r2SCAN gives Mg2Cd5Te7 (R3m) (under biaxial strain of +2.25% in the (0001) plane) a volume of 36 Å³ per atom.

PBEsol+DMFT gives Co2AlSn (I4/mmm) a largest lasting moment of a d shell in the paramagnet of 0.356 μB, a largest instantaneous moment of a d shell of 1.343 μB and a mass enhancement of the quasiparticles of 1.706.

HISS predicts that HgAt2 (I-42d) has a lowest optical phonon at the zone centre (negative if imaginary) of 19.64 cm⁻¹.

r2SCAN+D3(BJ) gives H2VO3 (C2/c) (spins ferromagnetic) a net magnetic moment of 0.2 μB per atom.

HSE06 predicts that SrZnSSe (R3m) has a computed smallest direct gap of 2.693 eV and a hole mass (harmonic mean over directions) of 0.467 m_e.

r2SCAN gives YLu2Sc3Pd6 (Immm) (-1% [001] uniaxial strain) a volume of 19 Å³ per atom.

BEEF-vdW predicts that Pt5NiPdSi2 (I-4m2) has a volume of 17 Å³ per atom.

RS-DDH gives C28H22O2S4 (P21/c) (at 1.5 GPa) a computed band gap of 1.8 eV.

TM predicts that BaNbP2O8 (P-3m1) ([0001]–[1-100] shear strain: +3.38%) (remark: doubtful: a missing or small moment may come from starting with too little spin, or none) has a density of states within about 0.4 eV of the Fermi level of 0.381 states/eV per atom.

r2SCAN predicts that In2Al2NAs3 (Pmm2) (-2% [001] uniaxial strain) has a volume of 22 Å³ per atom.

PBEsol predicts that NbWMo4 (Cmmm) has a density of states within about 0.2 eV of the Fermi level of 0.502 states/eV per atom, a shear modulus (Hill average) of 121.3 GPa, a Young's modulus (Hill average) of 316.8 GPa, a Poisson's ratio (Hill average) of 0.306, a longitudinal speed of sound in a polycrystal of 6.100 km/s and a transverse speed of sound in a polycrystal of 3.227 km/s.

MACE-MPA-0 (machine-learned potential) gives Ru (Fm-3m) a volume of 14 Å³ per atom. When Ru (P63/mmc) is measured, the volume is 13.57 Å³/atom (diffraction).

PET-OMat-S (machine-learned potential) gives Co5Cu2Al7 (Cmmm) a shear modulus (Hill average) of 54.26 GPa, a Young's modulus (Hill average) of 145.7 GPa, a Poisson's ratio (Hill average) of 0.343, a longitudinal speed of sound in a polycrystal of 6.146 km/s, a transverse speed of sound in a polycrystal of 3.006 km/s and an elastic Debye temperature of 438.4 K.

HSE06 predicts that Hf3Rh5 (Pbam) has an elastic Debye temperature of 306.4 K.

HSE06 predicts that Y4H11F (Cm) has a mean electron effective mass of 0.57 electron masses.

HSE06 gives L12 Ni3In ([110]–[001] shear strain: +1.8%) a density of states within about 0.2 eV of the Fermi level of 0.321 states/eV per atom, a spin polarisation near the Fermi level of -3.86 %, a largest spin moment on one atom of 0.574 μB, an energy relative to the unstrained cell of 1.341 meV/atom and a shear stress of 1.817 GPa.

vdW-DF-C09 gives Cs3FeO4 (I4/mmm) a net magnetic moment of 0.6 μB per atom.

HSE06 gives W2MnPtNi2 (P4mm) (+1.6% (100) biaxial strain, out-of-plane dimension fixed) a computed band gap of 0.0 eV.

PET-OMat-S (machine-learned potential) gives TaNi6Si (P4/mmm) a lowest optical phonon at the zone centre (negative if imaginary) of 130.6 cm⁻¹.

LDA predicts that CuCr2Se4 (Fd-3m) has a density of states within about 0.4 eV of the Fermi level of 0.348 states/eV per atom, a spin polarisation near the Fermi level of 68.38 % and a largest spin moment on one atom of 3.064 μB. As measured, it has an ordered moment of 2.8079 μB (spinel, for Cr, 4.2 K, B site).

PET-OMat-S (machine-learned potential) predicts that Sn3P4 (P-43m) (with the lattice vectors of Ge3P4) has a shear modulus (Hill average) of 30.39 GPa, a Young's modulus (Hill average) of 81.08 GPa, an elastic constant C11 of 106.3 GPa, an elastic constant C12 of 68.83 GPa, an elastic constant C44 of 42.00 GPa and a Poisson's ratio (Hill average) of 0.334.

r2SCAN predicts that Zn3Hg5Se4Te4 (Cm) (Cm chemical order, 58% hetero-pairs) has a volume of 30 Å³ per atom.

HSE06 predicts that SrZnO2 (R-3m) (under biaxial strain of +1% in the (10-10) plane) has a mean electron effective mass of 0.52 electron masses.

LDA gives RbMgBiCl6 (P312) a volume of 29 Å³ per atom.

PBEsol predicts that Cu2CdSiO4 (Ama2) has a lowest optical phonon at the zone centre (negative if imaginary) of -32.32 cm⁻¹.

MACE-MPA-0 (machine-learned potential) gives LiLuPtGe (F-43m) (remark: without LO-TO splitting) a highest zone-center phonon frequency of 403 cm⁻¹.

MACE-MPA-0 (machine-learned potential) predicts that Pt5Zn3 (Cmmm) (+1% [001] uniaxial strain) has an energy relative to the unstrained cell of 0.607 meV/atom and a uniaxial stress, positive in tension of 1.325 GPa.

WC gives RuSn2 (P4/mmm) (remark: doubtful: it includes the strain energy of another functional's geometry) a formation energy of -0.1 eV per atom.

PBEsol predicts that VAu2 (Cmcm) (under biaxial strain of -1.5% in the (001) plane) has a longest distance from V to its first shell of neighbours of 2.790 Å and a strain normal to the (001) plane of 0.842 %.

LAK predicts that Sc2C (P-3m1) has a volume of 18 Å³ per atom.

RPA@r2SCAN predicts that HfZrCo4 (F-43m) has a formation energy of -0.3 eV per atom.

WC predicts that CePt2Zn3 (P6/mmm) has a net magnetic moment of 0.1 μB per atom.